DFT results

At the LDA level, Ga₂Ge₂S₅ (P-3m1, #164) shows a density of states N(E) averaged over approximately EF ± 0.2 eV of 0.134 states/eV per atom.
According to PBEsol, AgAlMnPt (F-43m, #216) has a density of states N(E) averaged over approximately EF ± 0.2 eV of 0.456 states/eV per atom, a Fermi velocity averaged over the Fermi surface of 6.305 10⁵ m/s, an electron spin polarization in an energy window around EF of -27.21 % and a highest spin moment of any atom of 3.563 μB.
According to PBE, Co₃NiSi₄ (R3, #146) (at a pressure of 12 GPa) has a density of states N(E) averaged over approximately EF ± 0.2 eV of 0.383 states/eV per atom.
According to r2SCAN, W has a density of states N(E) averaged over approximately EF ± 0.2 eV of 0.390 states/eV per atom and a Fermi velocity averaged over the Fermi surface of 8.567 10⁵ m/s.
At the PBEsol level, a 2D form of NbTe₄W shows a density of states N(E) averaged over approximately EF ± 0.2 eV of 0.661 states/eV per atom.
According to PBE+D3(BJ), BInNSb (Cm, #8) (at a pressure of 1.5 GPa) has a density of states N(E) averaged over approximately EF ± 0.2 eV of 0.318 states/eV per atom and a Fermi velocity averaged over the Fermi surface of 6.950 10⁵ m/s.
At the PBE+D3(BJ) level, CGeSiSn (Cm, #8) (under biaxial strain of +3% in the (001) plane) shows a density of states N(E) averaged over approximately EF ± 0.2 eV of 0.088 states/eV per atom.
According to PBE, C₂MgTl₂ (P-3m1, #164) has a density of states N(E) averaged over approximately EF ± 0.2 eV of 0.364 states/eV per atom.
At the optB88-vdW level, NiPtTe₂ (R3m, #160) (under biaxial strain of +2.25% in the (0001) plane) shows a density of states N(E) averaged over approximately EF ± 0.2 eV of 0.568 states/eV per atom, a Fermi velocity averaged over the Fermi surface of 6.216 10⁵ m/s, an E_strain of 9.943 meV per atom and an average in-plane stress (tensile positive) of 3.244 GPa.
According to PBE, Au3Ag2In2Sn2 (Imm2) has a density of states N(E) averaged over approximately EF ± 0.2 eV of 0.356 states/eV per atom.
At the PBE level, HfO₆RuSr₂ (I4/m, #87) (+2.4% uniaxial strain parallel to [110]) shows a density of states N(E) averaged over approximately EF ± 0.2 eV of 0.285 states/eV per atom, an electron spin polarization in an energy window around EF of -98.19 %, a highest spin moment of any atom of 1.403 μB, an E_strain of 5.975 meV per atom and a uniaxial stress σ (positive in tension) of 6.118 GPa.
Experiment gives Ni (Fm-3m) an ordered moment of 0.6 μB (for Ni, reduced to saturation at 0 K). At the LDA level, body-centered cubic Ni shows a density of states N(E) averaged over approximately EF ± 0.2 eV of 1.665 states/eV per atom, a Fermi velocity averaged over the Fermi surface of 2.656 10⁵ m/s, an electron spin polarization in an energy window around EF of -63.51 % and a highest spin moment of any atom of 0.534 μB.
According to PBEsol, Pb2Si (Imm2) (at 4 GPa) has a density of states N(E) averaged over approximately EF ± 0.2 eV of 0.162 states/eV per atom.
According to PBE, KNaS₆Ta₂ (P4/mmm, #123) (at a pressure of 2 GPa) (remark: doubtful) has a density of states N(E) averaged over approximately EF ± 0.2 eV of 0.301 states/eV per atom.
According to PBEsol, AuF₂H (P4/mmm, #123) has a density of states N(E) averaged over approximately EF ± 0.2 eV of 0.210 states/eV per atom and a Fermi velocity averaged over the Fermi surface of 8.890 10⁵ m/s.
According to LDA, C₂HfMo (R-3m, #166) has a density of states N(E) averaged over approximately EF ± 0.2 eV of 0.327 states/eV per atom and a Fermi velocity averaged over the Fermi surface of 4.966 10⁵ m/s.